Crystal  Symmetry  Case  Functional  Result  experiment
ThAl4  P6/mmm  -  DFT (r2SCAN)  formation energy -0.10 eV per atom  -
Ba3 O4 Zn1  Cmm2, orthorhombic  (110) face  DFT (r2SCAN)  surface energy 0.78 J/m²  -
TaNb2O6  P42/mnm  (102) surface  DFT (r2SCAN)  surface energy 1.19 J/m²  -
Al1 I2 Pd5  I4/mmm, tetragonal  -  DFT (r2SCAN)  volume 21.2 Å³ per atom  volume 20.07 Å³/atom (diffraction)
Mn1 Os1  Pm3̄m, cubic  -  DFT (r2SCAN)  volume 13.4 Å³ per atom  -
Ga1 W15  Pm3̄m, cubic  -  DFT (r2SCAN)  volume 15.8 Å³ per atom  -
O4 Pa1 Sm1  I4₁/amd, tetragonal  -  DFT (r2SCAN)  density 9.25 g/cm³; energy above competing phases 12 meV/atom  -
Al6 As4 S4 Zn1  I4̄m2, tetragonal  -  r2SCAN+rVV10  formation energy -0.85 eV per atom  -
ordered BeTe₀.₅Se₀.₅  Cmmm, orthorhombic  As atom occupying a Se lattice site (AsSe)  r2SCAN+rVV10, against HSE06's band edges  defect's deepest level, from the nearer band edge 0.75 eV; defect's acceptor level, above the valence-band top 0.75 eV; defect's classical barrier to capture 4.01 eV; peak energy of the acceptor's emission 2.07 eV  -
Hf2 Na4 O12 Si3  R3̄c, rhombohedral  -  hybrid DFT (HSE06)  theoretical least direct gap 6.12 eV  -
niobium iron antimonide (NbFeSb)  P6̄2m, hexagonal  -  DFT (r2SCAN)  density 8.75 g/cm³; energy above competing phases 276 meV/atom; cohesive energy 4.53 eV/atom; states at Fermi level 0.77 per eV per atom  -
Al1 O3 Rb3  P1̄, triclinic  (100) face  DFT (r2SCAN)  surface energy 0.26 J/m²  -